{"compound": "monoclinic Fe3CoPdPt", "space_group": "P2/m", "system": "1 + 1 superlattice", "method": "PET-OMat-S (machine-learned potential)", "volume [Å^3/atom]": 13}
{"compound": "tetragonal Zr2MnZn", "space_group": "P4/mmm", "method": "AM05", "volume [Å^3/atom]": 17}
{"compound": "Nb2C", "space_group": "P-3m1", "method": "r²SCAN", "volume [Å^3/atom]": 14}
{"compound": "Hf2Ta2InGa", "space_group": "P2/m", "system": "1 + 1 superlattice", "method": "GGA-PBEsol", "volume [Å^3/atom]": 19}
{"compound": "CaWO4", "space_group": "I41/a", "method": "r²SCAN", "volume [Å^3/atom]": 13, "measured": "volume = 13.04 Å³/atom (298 K, diffraction)"}
{"compound": "LaLuK2F8", "space_group": "P4/mmm", "system": "1 + 1 superlattice", "method": "SevenNet-l3i5 (machine-learned potential)", "volume [Å^3/atom]": 16}
{"compound": "B2AsP", "space_group": "P-4m2", "system": "3 + 3 superlattice", "method": "MACE-MPA-0 (machine-learned potential)", "volume [Å^3/atom]": 13}
{"compound": "cubic platinum digermanide", "space_group": "Fm-3m", "method": "PET-OMAD-S (machine-learned potential)", "volume [Å^3/atom]": 18, "measured": "PtGe2 (Pnnm): volume = 17.39 Å³/atom (diffraction)"}
{"compound": "monoclinic ordered YSi1.5Ge1.5", "space_group": "C2/m", "system": "2 + 2 superlattice", "method": "MACE-MPA-0 (machine-learned potential)", "volume [Å^3/atom]": 20}
{"compound": "hexagonal Cu3Ir", "space_group": "P63/mmc", "method": "r²SCAN", "volume [Å^3/atom]": 12}
{"compound": "orthorhombic BaSrNi2Zn2Si2Ge2", "space_group": "C222", "system": "1 + 1 superlattice", "method": "r²SCAN", "volume [Å^3/atom]": 19}
{"compound": "orthorhombic LuIrAl2", "space_group": "Cmcm", "method": "MACE-MPA-0 (machine-learned potential)", "volume [Å^3/atom]": 18}
{"compound": "3R-niobium diselenide", "space_group": "R3m", "method": "rVV10", "volume [Å^3/atom]": 23, "measured": "volume = 21.62 Å³/atom (diffraction)"}
{"compound": "Cs2KCu3AsP", "space_group": "R3m", "method": "MACE-MPA-0 (machine-learned potential)", "volume [Å^3/atom]": 31}
{"compound": "tetragonal Sr3MgSe4", "space_group": "P4/mmm", "method": "PET-MAD-S 1.6 (machine-learned potential)", "volume [Å^3/atom]": 29}
{"compound": "tetragonal Ba2CuZn4Ge3", "space_group": "P-4m2", "method": "PET-OMAD-S (machine-learned potential)", "volume [Å^3/atom]": 20}
{"compound": "monoclinic ordered Si0.5Ge0.5O2", "space_group": "P21", "system": "4 + 4 superlattice", "method": "GGA-PBEsol", "volume [Å^3/atom]": 15}
{"compound": "hexagonal ScCu2Ga3", "space_group": "P6/mmm", "method": "r²SCAN", "volume [Å^3/atom]": 15}
{"compound": "Sc2AsS", "space_group": "R-3m", "method": "GGA-PBEsol", "volume [Å^3/atom]": 18}
{"compound": "monoclinic HfTiO", "space_group": "P2/c", "system": "2 + 2 superlattice", "method": "SevenNet-0 (machine-learned potential)", "volume [Å^3/atom]": 14}
{"compound": "orthorhombic CoRhPt4", "space_group": "Cmme", "system": "2 + 2 superlattice", "method": "GGA-PBEsol", "volume [Å^3/atom]": 14}
{"compound": "monoclinic Al2Si2SbP", "space_group": "Pm", "system": "1 + 1 superlattice", "method": "r²SCAN", "volume [Å^3/atom]": 23}
{"compound": "TiFeIrAl", "space_group": "F-43m", "method": "HSE06", "volume [Å^3/atom]": 13}
{"compound": "MgHfNbC", "space_group": "P2/c", "system": "2 + 2 superlattice", "method": "OFR2", "volume [Å^3/atom]": 17}
{"compound": "hexagonal gallium phosphide", "method": "MACE-MPA-0 (machine-learned potential)", "volume [Å^3/atom]": 21, "measured": "GaP (F-43m): volume = 20.24 Å³/atom (diffraction)"}
{"compound": "cubic TiFe4Zn", "space_group": "F-43m", "method": "SevenNet-l3i5 (machine-learned potential)", "volume [Å^3/atom]": 12}
{"compound": "TiPdAu", "space_group": "Cmmm", "system": "1 + 1 superlattice", "method": "r²SCAN", "volume [Å^3/atom]": 16}
{"compound": "orthorhombic Cu2GeSTe2", "space_group": "Imm2", "method": "r²SCAN", "volume [Å^3/atom]": 24}
{"compound": "orthorhombic MnFeIr4Co2", "space_group": "Pmmm", "system": "1 + 1 superlattice", "method": "SevenNet-0 (machine-learned potential)", "volume [Å^3/atom]": 13}
{"compound": "orthorhombic LaCuAuGaGe", "space_group": "Imm2", "system": "3 + 3 superlattice", "method": "HSE06", "volume [Å^3/atom]": 20}
{"compound": "monoclinic RhSnS", "space_group": "P21/c", "method": "r²SCAN", "volume [Å^3/atom]": 19}
{"compound": "L10 CoNi", "space_group": "P4/mmm", "system": "1 + 1 superlattice", "method": "MEAM (force field)", "volume [Å^3/atom]": 11}